First-principles data

Q: What does PET-MAD-S 1.6 (machine-learned potential) give for PdAl5 intermetallic (I4/mcm)?
A: The V/N is 17 Å^3/atom.

Q: What does BEEF-vdW give for NaLi3B2F10 (C2/m) (+1% biaxial strain in the (001) plane)?
A: The V/N is 12 Å^3/atom.

Q: What does r²SCAN+D3(BJ) give for LuCuO2 (lutetium copper oxide) (P63/mmc)?
A: The V/N is 14 Å^3/atom.

Task: estimate the PBEsol result for TaCu intermetallic (Pnma).
Answer: V/N 15 Å^3/atom

Q: What does r2SCAN give for BaTl2Te4 (barium thallium telluride) (P4/nbm)?
A: The V/N is 39 Å^3/atom.

Q: What does PBEsol give for InAl3N4 (indium aluminum nitride) (P3m1) (at 16 GPa)?
A: The V/N is 11 Å^3/atom.

Q: What does SCAN+rVV10 give for fluorite-type CoSi2 (Fm-3m) (+3% biaxial strain in the (110) plane)?
A: The V/N is 13 Å^3/atom.
In the lab, unstrained CoSi2 (Fm-3m) shows a volume of 12.87 Å³/atom (diffraction).

Task: estimate the r2SCAN result for AgAsSe (Pnma).
Answer: V/N 26 Å^3/atom